La2Cu2GeSn [P-6m2], (11-20) slab, 4.4-Å-thick slab / DFT (LDA) / conduction band minimum below the vacuum level 3.8 eV
silver telluride (Ag3Te2) [P-42_1m] / DFT (PBEsol) / lowest q = 0 optical phonon frequency ν_opt (minus sign if imaginary) 39.40 cm-1
NaAlP2Se6 [C2], 2D form, 2 monolayers / HSE06+D3 / mean nearest-neighbour (NN) spacing 2.311 Å / z_max − z_min of the atomic positions 10.41 Å / average interlayer spacing 6.979 Å
MgCd3Se3Te [P3m1], substitutional bromine on the selenium site (site 3 of 3), sublattice concentration 1/12 / revTPSS (remark: doubtful: it includes the strain energy of another functional's geometry) / substitution energy E_sub 0.8 eV
Ag8Al3Ga [Cm] / DFT (r2SCAN) / computed energy gap 0.0 eV
zirconium copper aluminum silicide (Zr3CuAl3Si2) [P31m], neutral silicon-on-aluminum antisite, 54-atom host supercell, chemical potentials taken from the elemental phases / r2SCAN+SOC (remark: doubtful: it includes the strain energy of another functional's geometry) / formation energy E_f 0.7 eV
VMoO5 [P4/n], Fe substituting for V, 1 in 4 / r2SCAN+rVV10 (remark: doubtful) / lattice parameter c 4.133 Å / relative change in volume per atom 0.645 %
Nb4N5 [I4/m] / DFT (r2SCAN) / theoretical density 7.243 g/cm^3 / mean nearest-neighbour (NN) spacing 2.111 Å / a-axis lattice constant 6.878 Å / lattice parameter c 4.281 Å / average distance d_avg from Nb to the 6 nearest atoms 2.162 Å [experiment: a = 6.873, c = 4.298 Å (diffraction)]
Co4PtNi4 intermetallic [I4/mmm], neutral missing cobalt atom, 27-atom host supercell, chemical potentials taken from the elemental phases / PET-OMat-S (machine-learned potential) / formation energy E_f 1.7 eV
potassium chromium sulfide (KCrS2) [P-3m1] / HSE12 / maximum spin magnetic moment on a single atom 3.109 μ_B [experiment: KCrS2 (R-3m): ordered moment = 3.04 μB (powder, for Cr, neutron diffraction)]
Ti2TaGe6 [C222], (001) surface, 13.5 Å film / rev-vdW-DF2 (remark: doubtful: it includes the strain energy of another functional's geometry) / γ_surf 1.7 J/m^2
lanthanum iridium zinc boride (LaIr2Zn2B) [P4/mmm], substitutional barium on the lanthanum site, sublattice concentration 1/4 / DFT (PBEsol) / density of states within about 0.4 eV of the Fermi energy 0.313 states/eV per atom